PbVO2(SeO3)F [Pbca] / r²SCANh / a-axis lattice constant 8.143 Å / lattice constant b 12.964 Å / lattice constant c 9.837 Å [experimental value: a = 8.147, b = 13.026, c = 9.812 Å (293 K, diffraction, on the paper's own axes)]
hexagonal Sc3In / SCAN / a-axis lattice constant 6.370 Å / lattice constant c 5.212 Å [experimental value: a = 6.42, c = 5.18 Å (X-ray diffraction)]
argyrodite Ag8GeS6 / r²SCAN / a-axis lattice constant 15.187 Å / lattice constant b 7.489 Å / lattice constant c 10.618 Å [experimental value: a = 15.147, b = 7.47, c = 10.585 Å (298 K, powder XRD, on the paper's own axes)]
chalcopyrite AgGaS2 [I-42d] / BLYP / a-axis lattice constant 5.901 Å / lattice constant c 10.838 Å [experimental value: a = 5.755 Å]
USi3 [Pm-3m] / vdW-DF3-opt2 / a-axis lattice constant 4.020 Å [experimental value: a = 4.035 Å (Cu3Au type)]
GdRh2 [Fd-3m] / optB88-vdW / a-axis lattice constant 7.560 Å [experimental value: a = 7.525 Å (MgCu2 type)]
CeOs4P12 [Im-3] / OFR2 / a-axis lattice constant 8.077 Å [experimental value: a = 8.063 Å (filled skutterudite, LaFe4P12 type)]
ottemannite Sn2S3 [Pnma] / r²SCAN / a-axis lattice constant 9.182 Å / lattice constant c 14.390 Å [experimental value: a = 8.864, b = 3.747, c = 14.02 Å (diffraction, on the paper's own axes)]
Ni3S2 [R32] / MS2 / a-axis lattice constant 5.695 Å / lattice constant c 7.000 Å [experimental value: a = 5.748, c = 7.124 Å (X-ray powder diffraction with internal standard)]
SbAs [R3m] / optB88-vdW / a-axis lattice constant 4.104 Å / lattice constant c 11.152 Å [experimental value: a = 4.066, c = 10.889 Å (single crystal, 295 K, single-crystal X-ray diffraction)]
half-Heusler HoNiSb / r²SCAN+D4 / a-axis lattice constant 6.267 Å [experimental value: a = 6.262 Å (diffraction)]
Na2CdGe2Se6 [Cc] / OFR2 / a-axis lattice constant 7.530 Å / lattice constant b 13.169 Å / lattice constant c 12.069 Å / angle β between lattice vectors a and c 98.51 deg